Task: estimate the HSE06 hybrid DFT result for the (110) surface of Zn2OS in I-42d (5.2 Å film).
Answer: calculated smallest direct gap 3.189 eV

Task: estimate the HSE06 hybrid DFT result for RbAg2AuSe2 in C2/m.
Answer: bulk modulus 10 GPa

Q: What does r2SCAN+SOC give for Sc substituting for Hf in HfCoGe2 in P4/nmm (1 in 8)?
A: The substitution energy is -0.3 eV.

Q: What does r2SCAN meta-GGA give for K2RhF6 in P-3m1, trigonal?
A: The density is 3.778 g/cm³, the mean distance to the nearest neighbour is 2.116 Å, the lattice constant a is 5.712 Å, the lattice constant c is 4.591 Å and the mean distance from K to its 12 nearest neighbours is 2.860 Å.
Measurements on K2RhF6 (P-3m1) find a = 5.74, c = 4.65 Å.

Q: What does mBEEF give for a neutral missing nitrogen atom (site 4 of 4) in Y6ScGaN8 in R-3m, rhombohedral (48 atoms per supercell, pure elements as reference) (remark: doubtful: it includes the strain energy of another functional's geometry)?
A: The formation energy is 3.8 eV.

Task: estimate the HSE06 hybrid DFT result for a neutral oxygen interstitial in ScGa3Al2N6 in P-4m2, tetragonal (calculated in a cell of 48 atoms).
Answer: calculated widest gap near the Fermi level 3.741 eV and calculated gap between filled and empty levels 3.741 eV

Task: estimate the DFT (PBEsol) result for MgHf4Zn in P4/mmm, tetragonal.
Answer: elastic constant C33 93.25 GPa, elastic constant C44 81.04 GPa, Poisson's ratio (Hill average) 0.271, longitudinal speed of sound in a polycrystal 3.728 km/s, transverse speed of sound in a polycrystal 2.090 km/s and elastic Debye temperature 253.0 K

Task: estimate the r2SCAN meta-GGA result for a (1 0 0)-oriented BaPdSi3 surface in I4mm, tetragonal (slab thickness = 6.6 Å).
Answer: work function 3.6 eV

Q: What does HSE12 give for a (1 1 0)-oriented SrPS4 surface in P-1, triclinic (slab thickness = 10.8 Å)?
A: The ionization potential is 6.9 eV.

Q: What does DFT (PBEsol) give for the (111) surface of WMo in Fd-3m (14.5 Å film)?
A: The surface energy is 3.7 J/m².

Task: estimate the DFT (PBEsol) result for a gallium dopant on a germanium site (next to 6 Hf and 3 Pd) in HfPdGe in P31m, trigonal (1 out of 9).
Answer: substitution energy 0.5 eV

Q: What does r2SCAN+D4 give for Ga2SeS in P2/m, monoclinic?
A: The hole mass (harmonic mean over directions) is 0.385 m_e.

Q: What does r2SCAN meta-GGA give for Nb2Mn3Ge in R-3m, rhombohedral (remark: doubtful)?
A: The shear modulus (Hill average) is 111.9 GPa, the Young's modulus (Hill average) is 266.1 GPa, the elastic constant C11 is 293.6 GPa, the elastic constant C12 is 35.35 GPa, the elastic constant C13 is 72.78 GPa and the elastic constant C33 is 343.6 GPa.

Task: estimate the r2SCAN meta-GGA result for Cu7BiO12 in Im-3, cubic.
Answer: density of states within about 0.4 eV of the Fermi level 0.372 states/eV per atom

Task: estimate the DFT-LDA result for α-Ta2C.
Answer: density of states within about 0.4 eV of the Fermi level 0.291 states/eV per atom

Q: What does r2SCAN meta-GGA give for CsKS2 in Imm2, orthorhombic?
A: The volume is 39 Å³ per atom.

Q: What does r2SCAN meta-GGA give for an oxygen dopant on a nitrogen site (site 2 of 2) in CdSiN2 in Pna21, orthorhombic (1 out of 16)?
A: The substitution energy is -1.3 eV.

Task: estimate the r2SCAN meta-GGA result for a (1 0 0)-oriented LaAuZn2Ge surface in I4mm, tetragonal (slab thickness = 6.3 Å) (remark: doubtful: the cell's symmetry or starting geometry may have kept it from a lower structure).
Answer: surface energy 1.2 J/m²

Task: estimate the rVV10 result for a 2D sheet of W2Se3Te in P2/m, monoclinic (2L).
Answer: cleavage energy 0.5 J/m²

Task: estimate the rev-vdW-DF2 result for a 2D sheet of Pt3PdSe8 in R-3m, rhombohedral (1 ML).
Answer: ionization potential 5.6 eV

Q: What does MACE-MPA-0 (machine-learned potential) give for a sulfur dopant on an oxygen site (1-fold site) in Ag3AsO4 in R3c, rhombohedral (1 out of 16)?
A: The substitution energy is 1.2 eV.

Task: estimate the HISS result for Sc2Si3 in Fdd2, orthorhombic.
Answer: density of states within about 0.4 eV of the Fermi level 0.271 states/eV per atom

Task: estimate the PET-MAD-S 1.6 (machine-learned potential) result for In3BiTe4 in I4/mmm, tetragonal.
Answer: lowest optical phonon at the zone centre (negative if imaginary) 32.84 cm⁻¹

Task: estimate the r2SCAN+rVV10 result for a tellurium dopant on a bromine site (site 1 of 2) in KTlPb2Br6 in R3, rhombohedral (1 out of 18).
Answer: net spin moment of the cell 1 μB and largest spin moment on one atom 0.524 μB